DFT results

formula, space group, case, method, remark, result, experiment
SrMnGe, P4/nmm, -, PBEsol, without LO-TO splitting, top zone-centre optical mode 280 cm-1, -
W2CuAl, Pmmm, -, EAM (force field), without LO-TO splitting, top zone-centre optical mode 276 cm-1, -
ordered Ga₀.₈Al₀.₂P₀.₈Sb₀.₂, No. 44, -2% biaxial strain parallel to (001), HSE06, -, calculated Eg (direct) 1.369 eV; E_strain 7.648 meV/atom; mean in-plane stress σ∥ (positive = tensile) -2.862 GPa, -
BeCd₂HgS₄, No. 160, -, r2SCAN, -, crystal density 5.157 g/cc; mean distance to the closest neighbouring atom 2.370 Å; lattice constant a 3.961 Å; unit-cell parameter c 40.01 Å; Cd-site bond length averaged over the 4 nearest neighbours 2.507 Å, -
AgRuTiY, No. 99, -, PET-MAD-S 1.6 (machine-learned potential), -, C44 37.91 GPa; Hill-averaged Poisson ratio 0.299; longitudinal wave speed cL in a polycrystal 4.566 km/s; transverse sound velocity vt of the polycrystalline aggregate 2.446 km/s; θD from elastic constants 306.1 K, -
KSSeTl, No. 46, -, PBEsol, -, wavenumber of the lowest-lying optical phonon at the Brillouin zone centre (negative if imaginary) 42.02 cm-1, -
LaAgGaIn, F-43m, -, PBEsol, -, wavenumber of the lowest-lying optical phonon at the Brillouin zone centre (negative if imaginary) 96.50 cm-1, -
Au₂NiZn₃, No. 123, -, WC, -, volume per atom 14.1 A^3/atom, -
GaHg₂NaS₄, No. 121, -, PET-OMat-S (machine-learned potential), -, C44 21.42 GPa; Hill-averaged Poisson ratio 0.366; longitudinal wave speed cL in a polycrystal 3.458 km/s; transverse sound velocity vt of the polycrystalline aggregate 1.588 km/s; θD from elastic constants 181.2 K, -
CaCl₂I₂Rb₂, No. 139, +2% biaxial strain parallel to (001), r2SCAN, -, εs 7.8, -
Ca₂F₂Se, No. 139, -, vdW-DF-cx, -, volume per atom 17.2 A^3/atom, -
La₄N₂S₃, No. 15, uniaxial strain ∥ [010]: +1.5%, PBEsol, -, E_strain 1.779 meV/atom; stress along the uniaxial loading direction (positive for tension) 1.644 GPa, -
B2 InPd, -, -2% biaxial strain parallel to (111), LDA, -, wavenumber of the lowest-lying optical phonon at the Brillouin zone centre (negative if imaginary) 133.4 cm-1, -
δ′-NNb, No. 194, P = 5 GPa, PET-OMAD-S (machine-learned potential), -, C44 200.6 GPa; Hill-averaged Poisson ratio 0.261; longitudinal wave speed cL in a polycrystal 8.016 km/s; transverse sound velocity vt of the polycrystalline aggregate 4.558 km/s; θD from elastic constants 693.8 K, "NNb (hexagonal epsilon-NNb, P63/mmc) at ambient pressure: Poisson's ratio = 0.272 (ceramic, 300 K, ultrasonic interferometry), longitudinal speed of sound = 8.77 km/s (ceramic, 300 K, ultrasonic interferometry), transverse speed of sound = 4.91 km/s (ceramic, 300 K, ultrasonic interferometry); NNb (phase not stated) at ambient pressure: Debye temperature = 309 K"
NiO₆Ta₂, No. 12, -, PBEsol, -, enthalpy of formation -2.29 eV per atom, -
GaTaW₂, No. 123, -, PBEsol, -, wavenumber of the lowest-lying optical phonon at the Brillouin zone centre (negative if imaginary) 119.7 cm-1; phonon resistivity ρph perpendicular to c at T = 300 K 45.33 μΩ·cm; phonon-limited resistivity along the c axis at 300 K 18.05 μΩ·cm; electron-phonon coupling strength λ 0.523; electronic MFP λe (T = 300 K) 4.011 nm, -
titanite-type CaGe₂O₅, No. 15, -, HSE06, -, calculated bandgap energy 4.64 eV, -
Cd₆SeTe₅, No. 146, -, DD-PBE0, -, calculated bandgap energy 1.37 eV, -
Cr₂W, No. 69, -, HSE06, -, calculated bandgap energy 0.00 eV, -
ordered Cs₀.₂₅K₀.₅Li₀.₂₅Cl, No. 65, -, HISS+SOC, -, electron effective mass m* 0.45 m0, -
AgBa₂O₄Sc, No. 123, -, MACE-MPA-0 (machine-learned potential), -, C44 10.19 GPa; Hill-averaged Poisson ratio 0.341, -
KLiO₄S, No. 216, -, SevenNet-0 (machine-learned potential), -, wavenumber of the lowest-lying optical phonon at the Brillouin zone centre (negative if imaginary) -116.1 cm-1, -
Bi₂Na₂O₂SSe, No. 99, uniaxial strain ∥ [001]: +1.5%, r2SCAN, -, lattice constant a 4.025 Å; unit-cell parameter c 9.536 Å; crystal density 6.523 g/cc; mean distance to the closest neighbouring atom 2.541 Å; shortest center-to-vertex distance in the Na coordination polyhedron 2.704 Å; maximum distance from Na to its first-shell neighbors 2.846 Å, -
Al₅As₆In₂Sb, No. 160, -, MACE-MPA-0+D3(BJ) (machine-learned potential), -, incompressibility 72 GPa, -